Simulation summary

Sn3NO4F3 in R3, No. 146, 2.5 GPa by PET-OMAD-S (machine-learned potential) -> volume 15.1 Å³ per atom
ordered AlP0.5As0.5 in R-3m, No. 166, biaxially strained by +0.8% in the (0001) plane by PET-OMat-S (machine-learned potential) -> volume 17.6 Å³ per atom
Mg2V2Zr in I4/mmm, No. 139 by DFT-r2SCAN (remark: not the ground state; doubtful) -> volume 18.2 Å³ per atom
MoP2 in Cmc21, No. 36, biaxially strained by +1% in the (100) plane by DFT-PBEsol -> volume 14.6 Å³ per atom
ZrCu2Zn in Fm-3m, No. 225 by r2SCAN+SOC -> volume 14.6 Å³ per atom [experiment: volume = 14.75 Å³/atom (diffraction)]
ordered Sn0.5Ge0.25Si0.25 in I212121, No. 24 by DFT-PBEsol -> volume 27.5 Å³ per atom
ordered Zn0.5Cd0.5Sb2 in Pc, No. 7 by PET-OMat-S (machine-learned potential) -> volume 34.9 Å³ per atom
AgAl2B6 in P6/mmm by DFT-HSE06 -> volume 9.1 Å³ per atom
LiLuPdSn in F-43m, No. 216 by DFT-r2SCAN -> volume 18.1 Å³ per atom
Ga4As2BiP in I-4, No. 82, biaxially strained by +1.6% in the (110) plane by PET-OMat-S (machine-learned potential) -> volume 25.8 Å³ per atom
ordered Sc0.5Al0.25Ga0.25N in C2/m, No. 12 by r2SCAN+SOC -> volume 10.1 Å³ per atom
BaPdNiGa in R3m, No. 160 by r2SCAN+rVV10 -> volume 22.0 Å³ per atom
NaMoTl2F6 in Fm-3m, No. 225, biaxially strained by -1% in the (111) plane by DFT-PBEsol -> volume 15.7 Å³ per atom [experiment: unstrained NaMoTl2F6 (Fm-3m): volume = 16.17 Å³/atom (diffraction)]
B2 CoGa in Pm-3m, No. 221, 3 GPa by DFT-PBEsol -> volume 11.3 Å³ per atom [experiment: CoGa (Pm-3m) at ambient pressure: volume = 11.98 Å³/atom (diffraction)]
YBr2Cl in P1 by r2SCAN+D3(BJ) -> volume 33.4 Å³ per atom
CaHfO3 in R-3, No. 148 by OFR2 -> volume 13.3 Å³ per atom
Mg3Y6Cu2Ni in Cmmm, No. 65 by DFT-HSE06 -> volume 24.4 Å³ per atom
TaTiGe2Si2 in C2/m, No. 12 by DFT-PBEsol -> volume 15.0 Å³ per atom
Sc4O in Pm-3m, No. 221 by MACE-MPA-0 (machine-learned potential) -> volume 19.0 Å³ per atom
Mo2Ag2Cu in I4mm, at 12 GPa by DFT-r2SCAN -> volume 14.4 Å³ per atom
Ba2Ga in I4/mcm, No. 140 by PET-MAD-S 1.6 (machine-learned potential) -> volume 44.0 Å³ per atom
Au4In7Sn in P-43m, No. 215 by r2SCAN+SOC -> volume 23.5 Å³ per atom
FePd2Pt in P4/mmm, No. 123 by EAM (force field) -> volume 13.8 Å³ per atom
RbTaF6 in Fm-3m, No. 225 by DFT-PBEsol -> volume 25.8 Å³ per atom